| compound | space group | case | measured | functional | remark | result |
|---|---|---|---|---|---|---|
| half-Heusler PbNiTi | F-43m, No. 216 | - | - | PET-OMat-S+D3(BJ) (machine-learned potential) | - | G_VRH 55.37 GPa; Young's modulus (Voigt–Reuss–Hill average) 144.4 GPa; C11 207.1 GPa; C12 80.59 GPa; C44 50.66 GPa; ν_VRH 0.304 |
| ScPd3B | Pm-3m | - | - | PBEsol+SOC | - | electronic density of states near the Fermi level (within about 0.2 eV) 0.725 states/eV per atom |
| InCd2Sc3 | P4/mmm, No. 123 | +2.4% biaxial strain in the (100) plane, other dimensions held | - | GGA-PBEsol | - | computed band gap 0.00 eV |
| Sr2ZrAu3Sb4 | P-4m2 | on the lattice of Sr2ZrPd3Sb4 | - | GGA-PBEsol | - | electronic density of states near the Fermi level (within about 0.2 eV) 0.484 states/eV per atom; G_VRH 15.46 GPa; Young's modulus (Voigt–Reuss–Hill average) 44.13 GPa; C11 105.0 GPa; C12 93.70 GPa; C13 97.55 GPa |
| W3Ru4Ti | I4/mmm | - | - | HISS | - | computed band gap 0.00 eV |
| In3P2As | I-4m2, No. 119 | - | - | MACE-MPA-0 (machine-learned potential) | - | C44 35.62 GPa; ν_VRH 0.320; calculated Vickers hardness (empirical relation) 3.947 GPa; aggregate compressional wave velocity VP 4.523 km s⁻¹; aggregate shear-wave velocity VS 2.328 km s⁻¹; Debye temperature derived from elastic moduli 256.8 K |
| IrNi2AgO6 | R3 | - | - | r2SCAN+rVV10 | doubtful | magnetic moment per atom 0.22 μB/atom |
| Cd2TlCsSb2 | P-3m1, No. 164 | - | - | MACE-MPA-0 (machine-learned potential) | - | C44 10.77 GPa; ν_VRH 0.303; aggregate compressional wave velocity VP 2.240 km s⁻¹; aggregate shear-wave velocity VS 1.190 km s⁻¹; Debye temperature derived from elastic moduli 120.4 K |
| Mo2BaO4 | I41/amd, No. 141 | - | - | GGA-PBEsol | - | magnetic moment per atom 0.00 μB/atom |
| CsNbS2 | P-6m2 | - | - | HSE | - | density 5.431 g/cc; average nearest-neighbor distance ⟨dNN⟩ 2.728 Å; a-axis length 3.505 Å; c-axis lattice parameter 8.334 Å; ⟨dNN⟩ (Cs site, 14-fold coordination) 3.530 Å |
| PtTaSi | Pnma, No. 62 | - | - | r²SCAN | - | volume per atom 15.1 Å^3/atom |
| In4GaP5 | I-4 | on the lattice of In4GaAs5 | - | r²SCAN | - | average nearest-neighbor distance ⟨dNN⟩ 2.549 Å; ⟨dNN⟩ (P site, 4-fold coordination) 2.608 Å |
| AlNiTlF6 | P312, No. 149 | - | - | SCAN+rVV10 | - | magnetic moment per atom 0.22 μB/atom |
| Mo5NbTiTa | I4mm, No. 107 | - | - | PET-OMat-S (machine-learned potential) | - | volume per atom 16.3 Å^3/atom |
| PdCo2Si2 | P4/mbm, No. 127 | - | - | TASK | - | electronic density of states near the Fermi level (within about 0.2 eV) 0.486 states/eV per atom |
| Ga2Te5 | Cmc21 | +0.8% uniaxial strain along [100] | Ga2Te5 (I4/m): smallest direct gap 1.36 eV (film, optical absorption corrected for scattering) | rev-vdW-DF2 | - | computed band gap 0.67 eV |
| LaY5Bi6 | C2/m | - | - | GGA-PBEsol | - | volume per atom 31.2 Å^3/atom |
| Zr6O3N | R32, No. 155 | R32 order with 0% unlike pairs | - | GGA-PBEsol | - | computed band gap 0.00 eV |
| Mo3Rh2Cu3 | R32 | - | - | SCAN | - | electronic density of states near the Fermi level (within about 0.2 eV) 0.719 states/eV per atom |
| α-aluminum hydride | - | at 15 GPa | - | vdW-DF-C09 | - | hole effective mass (harmonic mean over directions) 0.672 m_0 |
| RaMoF6 | R-3m | +1% biaxial strain in the (11-20) plane | - | HSE | - | computed band gap 2.22 eV |
| Sn2S3Se | P-1, No. 2 | - | - | r2SCAN+D3(BJ) | - | volume per atom 24.1 Å^3/atom |
| ScGaH4F2 | I4/mmm | - | - | EV93 | doubtful | hole effective mass (harmonic mean over directions) 0.596 m_0 |
| Ni5Ti | Cmmm, No. 65 | -0.75% biaxial strain in the (001) plane | - | r²SCAN | - | volume per atom 11.0 Å^3/atom |
| AuRuTaMg | F-43m, No. 216 | - | - | MACE-MPA-0 (machine-learned potential) | without LO-TO splitting | highest optical phonon frequency at Γ 267 1/cm |
| Sn2Ga4FeSc2 | I4/mmm, No. 139 | - | - | r²SCAN | - | lowest optical-branch frequency at the BZ center (negative for an imaginary mode) 59.19 1/cm |
| VNbTaO6 | P42nm | spins ferromagnetic | - | HSE | - | highest spin moment of any atom 2.476 μ_B |
| Al4CuCaGe2 | R-3m, No. 166 | - | - | GGA-PBEsol | - | formation energy from the elements -0.33 eV per atom |
| ZnHg3S4 | Amm2, No. 38 | Imm2 order | - | PET-OMat-S (machine-learned potential) | - | relative energy E_rel (reference: P-43m ordering) 10.58 meV atom⁻¹ |
| C10H12N2O8S2 | P-1, No. 2 | - | volume 10.53 Å³/atom (diffraction) | rVV10 | - | volume per atom 10.3 Å^3/atom |
| indium antimonide (InSb) | P63/mmc, No. 194 | on the lattice of InAs | - | SCAN+rVV10 | - | electronic density of states near the Fermi level (within about 0.2 eV) 0.339 states/eV per atom; average band velocity magnitude at EF 10.29 10⁵ m/s |
| HfZr2Se6 | P-31m | P-31m order with 67% unlike pairs | - | SG4 | - | computed band gap 0.31 eV |